{"compound": "MnLaSi2", "space_group": "Cmcm", "system": "(001) face, film thickness 4.0 Å", "method": "r2SCAN+rVV10", "calculated E_gap [eV]": 0.00}
{"compound": "Ni2CoSi6", "space_group": "Immm", "system": "(100) face, film thickness 3.8 Å", "method": "r2SCAN", "remark": "doubtful: it includes the strain energy of another functional's geometry", "surface energy [J/m²]": 1.58}
{"compound": "Al2GaPAs2", "space_group": "P3m1", "system": "neutral V_{As} (next to 4 Al), +1.5% biaxial strain in the (0001) plane of the ordered structure, 24-atom supercell", "method": "r2SCAN", "remark": "doubtful: the moment doesn't fit the electron count, so bands are partly filled on this k-mesh", "net spin magnetic moment per cell [μ_B]": 0.778, "largest atomic spin magnetic moment [μ_B]": 0.054}
{"compound": "trirubidium arsenide", "space_group": "P6_3/mmc", "system": "S_{As}, substituted fraction x = 1/6", "method": "r2SCAN", "lattice parameter a [Å]": 6.068, "unit cell dimension c [Å]": 10.75, "avg. dopant–NN distance (11 neighbors) [Å]": 3.782, "relative change in volume per atom [%]": -0.318}
{"compound": "AlGa2P2As", "space_group": "Imm2", "system": "(010) face, film thickness 7.8 Å", "method": "PBE0@PBE", "calculated direct band gap [eV]": 3.072}
{"compound": "TaNb3C4", "space_group": "Pm-3m", "method": "PET-OMat-S (machine-learned potential)", "bulk modulus B_0 [GPa]": 291}
{"compound": "Sc2YN3", "space_group": "P2/m", "system": "neutral V_{N} (site 3 of 4), 24-atom supercell, referenced to the pure elements", "method": "LDA", "remark": "doubtful: it includes the strain energy of another functional's geometry", "formation enthalpy [eV]": 3.99}
{"compound": "ordered Sc0.5Al0.5N", "space_group": "R-3m", "method": "PBE", "cell volume per atom [Å3/atom]": 10.0}
{"compound": "Ga4TeSeS2", "space_group": "P3m1", "method": "PBE+D3(BJ)", "lattice parameter a [Å]": 3.779, "unit cell dimension c [Å]": 15.73}
{"compound": "hexagonal diamond elemental silicon", "method": "revTPSS", "calculated E_gap [eV]": 0.38, "experimental value": "band gap 1.2 eV (4-layer polytype, optical transmission)"}
{"compound": "BiSc2O4Br", "space_group": "P4/mmm", "system": "(101) face, film thickness 3.6 Å", "method": "r2SCAN", "electron affinity [eV]": 3.27}
{"compound": "diamond-cubic germanium", "method": "SevenNet-l3i5 (machine-learned potential)", "cell volume per atom [Å3/atom]": 23.8, "experimental value": "volume 22.63 Å³/atom (298 K, diffraction)"}
{"compound": "BiRb3", "space_group": "P6_3/mmc", "system": "(0001) face, film thickness 17.4 Å", "method": "WC", "surface energy [J/m²]": 0.23}
{"compound": "ordered KCl0.6Br0.4", "space_group": "C2/m", "system": "(100) face, film thickness 13.3 Å", "method": "HSE06@PBE", "calculated direct band gap [eV]": 5.122}
{"compound": "AuAlGa", "space_group": "F-43m", "system": "(110) surface, 4.3 Å film", "method": "PBEsol", "surface energy [J/m²]": 1.05}
{"compound": "KRbMn2F6", "space_group": "Fm-3m", "method": "r2SCAN", "remark": "not the ground state", "largest atomic spin magnetic moment [μ_B]": 4.631}